Q: What does PBE give for MnCoP [Pnma]?
A: The highest spin magnetic moment among all atomic sites is 2.740 μB.

Task: estimate the SevenNet-l3i5 (machine-learned potential) result for BiRuTi₂O₆ [R3, no. 146].
Answer: C44 43.76 GPa

Task: estimate the LDA result for Ge2In2O5 [P-3m1] (remark: doubtful: the gap is so narrow that the bands may be inverted).
Answer: harmonic average of the effective mass of holes over crystal directions 1.191 m_0

Task: estimate the r2SCAN result for LiNb2VO8 [Pmmn].
Answer: total magnetic moment per atom 0.00 μB/atom

Task: estimate the GFN1-xTB (tight binding) result for Ga3AlO6 [Cm] (-2.4% uniaxial strain along [010]).
Answer: energy difference ΔE with respect to the unstrained lattice 3.172 meV/atom and uniaxial stress σ (positive in tension) -3.880 GPa

Q: What does PBE give for AuAg₉In₂ [Cmmm, no. 65] (strained +3.38% in shear between [001] and [010])?
A: The N(E) within ~0.4 eV of EF is 0.298 states/eV per atom, the energy difference ΔE with respect to the unstrained lattice is 2.175 meV/atom and the shear stress is 1.112 GPa.

Task: estimate the GW (G0W0 from PBE) result for LiNbCl₆ [R3̄, no. 148] (uniaxial strain ∥ [0001]: -2.4%).
Answer: calculated lowest direct bandgap 3.823 eV

Q: What does TPSS give for an isolated sheet of Bi₂S₃?
A: The VBM depth below vacuum is 5.91 eV.

Q: What does PBE give for Al₈P₇As [R3m, no. 160] (-0.75% equibiaxial strain in (0001))?
A: The volume is 20.9 Å^3/atom.

Task: estimate the PBEsol result for brownmillerite Ba₂In₂O₅ (uniaxial strain ∥ [100]: -0.75%) (remark: doubtful).
Answer: harmonic average of the effective mass of holes over crystal directions 0.712 m_0

Q: What does PBE give for rutile-type WO₂?
A: The volume is 11.2 Å^3/atom.
When WO2 (P21/c) is measured, the volume is 11.09 Å³/atom (diffraction).

Q: What does PBE0 give for YTlTe2 [I4/mcm]?
A: The calculated bandgap is 1.68 eV.

Task: estimate the PBEsol result for KLaInTaO₆ [P4mm, no. 99].
Answer: mass density 6.959 g/cm3, mean nearest-neighbor separation 2.142 angstrom, lattice parameter a 4.021 angstrom, cell length c 8.410 angstrom and average In-site bond length (6 nearest neighbors) 2.147 angstrom

Task: estimate the MACE-MPA-0 (machine-learned potential) result for antiperovskite Sr₃PbO [Pm3̄m, no. 221].
Answer: volume 28.0 Å^3/atom
In the lab, it shows a volume of 27.32 Å³/atom (diffraction).

Task: estimate the vdW-DF result for SbBN₂ [Pmma, no. 51].
Answer: volume 14.5 Å^3/atom

Task: estimate the r2SCAN result for KYPdO₃ [Imm2, no. 44] (remark: doubtful).
Answer: harmonic average of the effective mass of holes over crystal directions 2.090 m_0

Q: What does r2SCAN give for Li₂MgPb [Fm3̄m, no. 225]?
A: The volume is 19.5 Å^3/atom.
In the lab, Li2MgPb (Fm-3m) shows a volume of 19.49 Å³/atom (diffraction).

Q: What does r2SCAN+rVV10 give for La₃TaO₇ [C222₁, no. 20]?
A: The harmonic average of the effective mass of holes over crystal directions is 1.978 m_0.

Q: What does vdW-DF-cx give for Cd2TeSe [Cm] (+3% uniaxial strain along [010])?
A: The harmonic average of the effective mass of holes over crystal directions is 0.184 m_0, the energy difference ΔE with respect to the unstrained lattice is 2.169 meV/atom and the uniaxial stress σ (positive in tension) is 0.687 GPa.

Task: estimate the PBE result for CuAu-type InGaAs₂.
Answer: lowest optical phonon frequency at Γ (imaginary shown as negative) 59.77 1/cm

Q: What does PBEsol give for NiRu [R3̄m, no. 166] (biaxially strained by +3.6% in the (0001) plane, cell otherwise fixed)?
A: The mean nearest-neighbor separation is 2.555 angstrom, the minimum first-shell distance around Ru is 2.603 angstrom and the first-shell Ru bond distance (max.) is 2.699 angstrom.

Q: What does PBEsol give for Ta3Ru2 [P4/mmm] (+1% biaxial strain in the (100) plane)?
A: The cell length c is 15.84 angstrom, the mass density is 15.53 g/cm3, the mean nearest-neighbor separation is 2.738 angstrom, the minimum first-shell distance around Ru is 2.717 angstrom, the first-shell Ru bond distance (max.) is 3.299 angstrom and the strain perpendicular to the (100) plane is -1.808 %.

Task: estimate the r2SCAN result for La₄NiMn₂O₁₀ [I4/mmm, no. 139].
Answer: total magnetic moment per atom 0.59 μB/atom

Task: estimate the AM05 result for CsCl-type SiRu [Pm-3m] (+0.8% biaxial strain in the (001) plane).
Answer: calculated bandgap 0.00 eV
In experiments on unstrained SiRu (P213), the band gap is 0.26 eV (electrical transport).